Na5B2P3O13 (P21): theory against experiment

### Volume
| source | value | notes |
|---|---|---|
| measured | 11.79 Å³/atom | diffraction |
| DFT (r2SCAN) | 11.65 Å³/atom | calculated |

### Density
| source | value | notes |
|---|---|---|
| measured | 2.68 g/cm³ | - |
| DFT (r2SCAN) | 2.71 g/cm³ | calculated |